DFT results

* hexagonal Co3Mn [P-6m2], in the unit cell of Co3Pt: GGA-PBEsol magnetization M 1.97 μ_B/atom; vs experiment: unstrained Co0.75Mn0.25 (alloy, Fm-3m): saturation moment per atom = 0.5 μB (magnetisation)
* tetragonal Mn2Au3 [I4/mmm], +3% (001) biaxial strain, out-of-plane dimension fixed: rSCAN magnetization M 1.74 μ_B/atom